| Formula | Space group | System | Theory | Remark | Result | lab value |
|---|---|---|---|---|---|---|
| BaPbO2S | P4/mmm | pressurized to 3 GPa | PBE | - | unit-cell parameter a 4.380 Å; c 5.140 Å; mass per unit volume 6.880 g/cc; nearest-neighbor distance averaged over all atoms 2.448 Å; shortest Pb–neighbor distance in the first coordination shell 2.190 Å; largest Pb–ligand distance in the first coordination shell 2.190 Å | - |
| ZrSiO4 | F-43m | - | PBE | - | atomic volume 23.9 Å^3/atom | ZrSiO4 (I41/amd): volume = 10.94 Å³/atom (diffraction) |
| NiAg3 | P4/mmm | - | r2SCAN | doubtful: it includes the strain energy of another functional's geometry | E_form 0.17 eV atom⁻¹ | - |
| PtGe4Se3Te2 | R3m | - | PET-OMAD-S (machine-learned potential) | - | atomic volume 21.9 Å^3/atom | - |
| Mn2SeSO8 | Amm2 | +2% (001) biaxial strain, out-of-plane dimension fixed | PBE | - | m_h* (harmonic average over directions) 1.165 m0; largest local magnetic moment (spin contribution) 4.513 μ_B; energy difference ΔE with respect to the unstrained lattice 3.429 meV/atom; average of the two in-plane principal stresses (tension taken as positive) 2.400 GPa | - |
| Re3B | Cmcm | - | r2SCAN | - | atomic volume 12.3 Å^3/atom | volume = 12.21 Å³/atom (diffraction) |
| InAg3Li4S4 | P-43m | - | PBEsol | without LO-TO splitting | maximum zone-center phonon frequency (no LO-TO splitting) 362 cm^-1 | - |
| Li3Te4TaO12 | P1 | - | PBE | - | atomic volume 14.7 Å^3/atom | - |